r²SCAN predicts that a (101) slab of TaAs2 (~10 Å thick, outermost As replaced by Si) has a calculated band gap of 0.00 eV. PBEsol+SOC predicts that the AlNi5Pt6 (100) surface (C2/m) (film 6.5 angstroms in thickness) has a calculated band gap of 0.00 eV. HSE predicts that the Zn3CuAu2Sc3 (10-10) surface (P-62m) (film 6.1 angstroms in thickness) has a calculated band gap of 0.00 eV. HSE predicts that a (100) slab of ZrS (thickness ≈ 9 Å) has a calculated band gap of 0.00 eV. HSE predicts that Li4GeO4 (Cmcm) has a calculated band gap of 6.13 eV. MS-PBEl predicts that TiMoTaC3 (C2/m) has a calculated band gap of 0.00 eV. GGA-PBEsol gives Ta5MoC5 (P1) a calculated band gap of 0.00 eV. PBEsol+DMFT gives Ga8Zn4Mn (Immm) a calculated band gap of 0.00 eV. HSE gives the Ni6RhW (100) surface (I4/mmm) (film 7.3 angstroms in thickness) a calculated band gap of 0.00 eV. GAM gives a (100) slab of Al2Au2Sr (~9 Å thick, indexed on the ordered crystal's axes, outermost Al replaced by In) a calculated band gap of 0.00 eV. HSE predicts that VBaF6 (R-3) has a calculated band gap of 3.24 eV. HSE predicts that the (010) surface of La2PtGa (P21/m) (13.0 Å film) has a calculated band gap of 0.00 eV. HSE predicts that the Co2IrSc4 (0001) surface (R-3m) (film 14.2 angstroms in thickness) has a calculated band gap of 0.00 eV. HSEsol gives the Ni2HfB2 (100) surface (I4/mmm) (film 8.5 angstroms in thickness) a calculated band gap of 0.00 eV. DFT-LDA gives orthorhombic CuGeO3 a calculated band gap of 0.00 eV. As measured, it has an optical gap of 3.5 eV (roughly, at an unstated temperature, from the absorption edge). r2SCANh predicts that Ag2MoTe4 (P-42m) has a calculated band gap of 0.55 eV. HSE12 predicts that Ni5Pt2Co2 (C2/m) (remark: doubtful: the cell isn't fully relaxed) has a calculated band gap of 0.00 eV. optB86b-vdW gives the IrYCa (110) surface (F-43m) (film 21.4 angstroms in thickness) a calculated band gap of 0.00 eV. HSE predicts that ordered GeS0.5Te0.5 (Pmc2_1) has a calculated band gap of 1.04 eV. vdW-DF-cx predicts that NiOsY2Si2Ge2 (Pm) has a calculated band gap of 0.00 eV. PBEsol+DMFT predicts that SrNiS2O (Cmcm) has a calculated band gap of 0.00 eV. HSE predicts that the W6Ta (10-10) surface (R-3) (film 3.4 angstroms in thickness) has a calculated band gap of 0.00 eV. r²SCAN gives the Cu2YAs2 (11-20) surface (P-3m1) (film 4.0 angstroms in thickness) a calculated band gap of 0.00 eV. HSE12s predicts that TaGe (F-43m) has a calculated band gap of 0.00 eV. HSEsol predicts that the tetragonal CaCl2 (101) surface (film 3.5 angstroms in thickness) has a calculated band gap of 5.71 eV. When bulk CaCl2 (Pnnm) is measured, the band gap is 10.5 eV (single crystal, XPS and quantum yield). r²SCAN gives the (100) surface of Mo2CoB2 (Immm) (6.3 Å film) a calculated band gap of 0.00 eV. PBEsol+DMFT predicts that the (100) surface of MgMnSi (P4/nmm) (5.7 Å film) has a calculated band gap of 0.00 eV. r2SCAN+SOC gives the Ru2YbGe2 (100) surface (I4/mmm) (film 10.5 angstroms in thickness) a calculated band gap of 0.00 eV. HSE gives ZrCuF6 (C2/m) (remark: doubtful) a calculated band gap of 4.43 eV. r2SCAN0 predicts that rutile (TiO2) has a calculated band gap of 4.47 eV. As measured, it has a band gap of 3.0 eV (rutile). HSE predicts that In3PAs2 (P-3m1) has a calculated band gap of 0.00 eV. Experimentally, In3PAs2 (alloy, F-43m) has a band gap of 0.7 eV (0 K, transmission edge and photoluminescence). DFT-LDA gives a (10-10) slab of CdSe (~11 Å thick, outermost Se replaced by S) a calculated band gap of 1.17 eV.